Computed values

Compound  Symmetry  Case  Method  Remark  Result  measured
ordered Al0.75Ga0.25O  P1  +2.4% strain along the [001] axis, no transverse cell relaxation  r²SCAN+D3(BJ)  -  mean high-frequency relative permittivity 3.896; polarization-averaged long-wavelength refractive index 1.974  -
Mg2STe  I-42d  at 1 GPa  PBEsol  without LO-TO splitting  highest optical phonon frequency at Γ 346 cm⁻¹  -
ordered Hg0.25Zn0.75S  Cm  1 GPa  HSE06  without LO-TO splitting  highest optical phonon frequency at Γ 335 cm⁻¹  -
AsPSiSr  I212121  -  HLE16  -  reciprocal of the direction-averaged inverse hole effective mass 0.456 m_0  -
SrCo3Al2  P6/mmm  -  vdW-DF  -  D(E) averaged from about 0.4 eV below to about 0.4 eV above EF 1.153 states/eV per atom; degree of spin polarisation around EF -52.71 %; maximum spin magnetic moment on a single atom 0.724 Bohr magnetons  -
silicon-III  -  (001) in-plane biaxial strain of -1.6%  GFN1-xTB (tight binding)  -  V/N 19.7 Å3/atom  unstrained Si (Ia-3): volume 18.26 Å³/atom (diffraction)
InRh3  Pm-3m  at the lattice parameters of Pt3In  HISS  without LO-TO splitting  highest optical phonon frequency at Γ 192 cm⁻¹  -
AlAsGa2P2  P-3m1  1.5 GPa  PBEsol  -  volumetric strain -1.524 %  -
Ag2CuPt3  P-3m1  +2% strain applied along the [11-20] axis  HSE06  -  calculated Eg 0.00 eV  -
CuTi3  Pm-3n  -  LDA  -  D(E) averaged from about 0.2 eV below to about 0.2 eV above EF 1.237 states/eV per atom; arithmetic mean of the Voigt and Reuss shear moduli 59.43 GPa; Hill-averaged Young's modulus 156.9 GPa; c11 250.4 GPa; c12 93.21 GPa; c44 49.23 GPa  -
silicon carbide (SiC)  Pnnm  9 GPa  GFN1-xTB (tight binding)  -  V/N 11.1 Å3/atom  SiC (24-layer polytype, R3m) at ambient pressure: volume 10.37 Å³/atom (diffraction)
Ag2GaInSeTe3  P1  2 GPa  LDA  -  V/N 28.4 Å3/atom  -
zincblende cadmium selenide  -  (110) biaxial strain, ε∥ = -3%, ε⊥ = 0  HSE06  -  lowest q = 0 optical phonon frequency ν_opt (minus sign if imaginary) 179.3 cm⁻¹  -
La6MnZnN2  I4/mmm  -  HSE03  doubtful  elastic Debye temperature θD 234.3 K  -
Ca2PdRh3  R-3m  -  vdW-DF-cx  doubtful: it includes the strain energy of another functional's geometry  enthalpy of formation -0.45 eV/atom  -
K2Na2OSe  P4mm  (100) in-plane biaxial strain of -1.6%  r²SCAN  -  c-axis lattice parameter 6.964 angstrom; density 2.775 g cm⁻³; average nearest-neighbor distance 2.665 angstrom; shortest Na–neighbor distance in the first coordination shell 2.453 angstrom; first-shell Na bond distance (max.) 2.501 angstrom  -
Cu3Au-type Pt3Ti  -  -  LAK  doubtful  D(E) averaged from about 0.2 eV below to about 0.2 eV above EF 0.373 states/eV per atom  -
In2La4O  I4/mmm  -  PBEsol  -  intrinsic resistivity at 300 K 112.2 micro-ohm cm  -
BiMgNaO4  I-4  20 GPa  M08-HX  -  calculated Eg 4.97 eV  -
AlNbRu  P-6m2  -  PBEsol  -  c13 119.1 GPa; c33 322.8 GPa; c44 6.41 GPa; isotropic Poisson ratio (VRH) 0.428  -
half-Heusler GeNiZr  -  (001) in-plane biaxial strain of +1.5%  HSE06  -  calculated Eg 0.68 eV  -
BiNaSSe  R3m  -  evGW@r²SCAN  -  calculated Eg 2.22 eV  -
CsPtH2  Cmcm  -  PBEsol  -  V/N 21.6 Å3/atom  -
Ga2LaMgPd  F222  -  PBEsol  doubtful: it relaxed to a cell whose proportions differ from the given one's by over 8%  V/N 20.2 Å3/atom  -